DFT results

We ran LDA (VWN) on ScAl2N3 (P3m1, No. 156) and found that its hole mass (harmonic mean over directions) is 1.724 m_e.
We ran DFT-PBEsol on CdPb3 (Pm-3m, No. 221) and found that its bulk modulus is 48 GPa.
We ran PET-OMAD-S (machine-learned potential) on OsO2 (P42/mnm) (at 2.5 GPa) and found that its elastic constant C44 is 89.39 GPa and its Poisson's ratio (Hill average) is 0.377.
Experimentally, unstrained LiBaF3 (Pm-3m) has a band gap of 9.8 eV. We ran DFT-PBEsol on LiBaF3 (Pm-3m) (+2% uniaxial strain along [001]) and found that its calculated band gap is 6.46 eV.
When HfTaVC2 (R3m, No. 160) is calculated with SevenNet-0 (machine-learned potential), the volume is 12.8 Å³/atom.
In experiments on unstrained ScSb (Fm-3m), the volume is 25.14 Å³/atom (diffraction). We ran MACE-MPA-0 (machine-learned potential) on rock-salt ScSb (Fm-3m) (+1% biaxial strain in the (110) plane) and found that its volume is 25.9 Å³/atom.
We ran DFT-PBE on rock-salt strontium sulfide (Fm-3m, No. 225) and found that its Poisson's ratio (Hill average) is 0.228, its longitudinal speed of sound in a polycrystal is 5.072 km/s, its transverse speed of sound in a polycrystal is 3.012 km/s and its elastic Debye temperature is 327.6 K.
When Na3LiBr4 (Pm-3m) is calculated with r²SCANh, the calculated band gap is 5.79 eV.
When ordered YSe0.5S0.5 (P4/mmm, No. 123) is calculated with DFT (LDA), the density of states within about 0.4 eV of the Fermi level is 0.428 states/eV per atom and the energy of mixing from YS and YSe in the Fm-3m structure is 25.05 meV/atom.
We ran PBE0 on ordered Cd0.5Hg0.5S (P3m1, No. 156) (under 2 GPa) and found that its calculated band gap is 2.00 eV.
We ran mBJ on rock-salt NaF (Fm-3m) (at 1.5 GPa) and found that its mean electron mass is 0.69 m_e.
When Ga2AlN3 (I-4m2) (+1% biaxial strain in the (001) plane, other dimensions held) is calculated with PET-MAD-S 1.6 (machine-learned potential), the energy relative to the unstrained cell is 2.959 meV/atom and the mean in-plane stress, positive in tension is 4.207 GPa.